* Ta₃Hf₄ (space group Imm2, no. 44), at 6 GPa: PET-OMat-S (machine-learned potential) average volume per atom 19.7 A^3/atom
* WSnO₅ (space group Pmn2₁, no. 31), +3% [100] uniaxial strain: PET-OMat-S (machine-learned potential) (remark: doubtful) average volume per atom 14.7 A^3/atom
* GeSi₅N₈ (space group Pm, no. 6), +2% [100] uniaxial strain: GFN1-xTB (tight binding) average volume per atom 11.7 A^3/atom
* Ge₂Sb₂Te₅ (space group R3m, no. 160): rev-vdW-DF2 average volume per atom 30.7 A^3/atom
* Sn₈AuSb (space group C222, no. 21), (100) plane strained biaxially by +4.5%: PET-OMAD-S (machine-learned potential) average volume per atom 27.5 A^3/atom
* AgLi (space group R3̄m, no. 166): vdW-DF-cx average volume per atom 15.9 A^3/atom; vs experimental value: AgLi (Pm-3m): volume 15.90 Å³/atom (diffraction)
* ZrSc₂PbO₆ (space group P2₁/c, no. 14): MACE-MPA-0 (machine-learned potential) average volume per atom 15.1 A^3/atom
* TaNb2MoCo8 (space group P3m1): SevenNet-0 (machine-learned potential) average volume per atom 12.6 A^3/atom
* ReWTe₄ (space group P6̄m2, no. 187), at 3 GPa: r2SCAN+rVV10 average volume per atom 24.4 A^3/atom
* fluorite-type Sn₂Pt: PBE average volume per atom 23.3 A^3/atom; vs experimental value: volume 22.25 Å³/atom (diffraction)
* RuW (space group P6̄m2, no. 187): PBEsol average volume per atom 14.5 A^3/atom
* α-AlLiO₂ (space group R3̄m, no. 166): SevenNet-0 (machine-learned potential) average volume per atom 8.3 A^3/atom; vs experimental value: AlLiO2 (P41212): volume 10.52 Å³/atom (diffraction)
* Cd₄SeTe₃ (space group P3m1, no. 156): MACE-MPA-0 (machine-learned potential) average volume per atom 35.2 A^3/atom
* Au₂GeP₂ (space group Cmcm, no. 63): PBE average volume per atom 20.2 A^3/atom
* PbCdAs₂ (space group P4̄m2, no. 115), at 2 GPa: PET-OMAD-S (machine-learned potential) average volume per atom 28.3 A^3/atom
* Si3GeO8 (space group C2): SCAN average volume per atom 14.1 A^3/atom